r2SCAN meta-GGA run on ordered Sn0.25Ge0.5Si1.25C in Pm finished: energy of formation = 0.60 eV per atom
vdW-DF-cx run on Li2O in Fm-3m finished: energy of formation = -1.94 eV per atom [experimental value: formation enthalpy -2.066 eV/atom (298 K, Kubaschewski thermochemical tables)]
rev-vdW-DF2 run on 3R-TaS2 in R3m, 2D sheet, 1 layer finished: energy of formation = -1.12 eV per atom
r²SCAN+D3(BJ) run on AlB3N2P2 in Cm (remark: doubtful: it includes the strain energy of another functional's geometry) finished: energy of formation = -0.40 eV per atom
r²SCAN+rVV10 run on Cu3Sn in Pmmn (remark: doubtful: it includes the strain energy of another functional's geometry) finished: energy of formation = 0.02 eV per atom [experimental value: formation enthalpy -32.8 kJ/mol (orthorhombic Cu3Ti type)]
vdW-DF run on ScInSi2O7 in C2 (remark: doubtful: it includes the strain energy of another functional's geometry) finished: energy of formation = -2.74 eV per atom
DFT (PBE) run on TiSnTe4 in Imma finished: energy of formation = -0.37 eV per atom
MACE-MPA-0 (machine-learned potential) run on TaMoN in P4/nmm finished: energy of formation = -0.82 eV per atom
DFT (PBEsol) run on Ti4Fe5CoGa2 in Amm2 (remark: doubtful: it includes the strain energy of another functional's geometry) finished: energy of formation = -0.39 eV per atom
DFT (PBE) run on ordered Hf0.5Ti0.5O2 in P2_1/m finished: energy of formation = -3.23 eV per atom [experimental value: HfTiO4 (orthorhombic alpha-PbO2 type, disordered, Pbcn): formation enthalpy -2034 kJ/mol (powder, 298 K, oxide-melt solution calorimetry with tabulated oxide enthalpies)]
WC run on PtNiAl3 in P3m1 (remark: doubtful: it includes the strain energy of another functional's geometry) finished: energy of formation = -0.79 eV per atom
MACE-MPA-0 (machine-learned potential) run on α-CaH2 finished: energy of formation = -0.64 eV per atom [experimental value: formation enthalpy -182 kJ/mol (298 K)]
DFT (PBE) run on Sn3Ge in P3m1 finished: energy of formation = 0.05 eV per atom
DFT (PBE) run on Sr2F3Cl in R3m finished: energy of formation = -3.53 eV per atom
DFT (PBE) run on Li3ZnSn in R3m finished: energy of formation = -0.32 eV per atom
DFT (PBEsol) run on zinc-blende BSb finished: energy of formation = 0.37 eV per atom
PET-OMat-S (machine-learned potential) run on GeSb2Se4 in R3m (remark: doubtful: it includes the strain energy of another functional's geometry) finished: energy of formation = -0.23 eV per atom
PBE+D3(BJ) run on As2SSeBr2 in P2_1/m finished: energy of formation = -0.41 eV per atom
PET-OMAD-S (machine-learned potential) run on ordered Hf0.5Ti0.5MoSi2 in Pmm2 finished: energy of formation = -0.41 eV per atom
DFT (PBE) run on HfNbC2 in P4/mmm finished: energy of formation = -0.82 eV per atom
PET-MAD-S 1.6+D3(BJ) (machine-learned potential) run on Sb2SSeTe in R3m finished: energy of formation = -0.20 eV per atom
PET-MAD-S 1.6 (machine-learned potential) run on ZnPS3 in C2/m, sheet, 1 layer (remark: doubtful: it includes the strain energy of another functional's geometry) finished: energy of formation = -0.55 eV per atom
PET-OMat-S (machine-learned potential) run on TiPtSi2 in Pmn2_1 finished: energy of formation = -0.58 eV per atom
DFT-LDA run on B20 NiSi in P213 (remark: doubtful: it includes the strain energy of another functional's geometry) finished: energy of formation = -0.49 eV per atom [experimental value: NiSi (Pnma): formation enthalpy -89.6 kJ/mol (298 K)]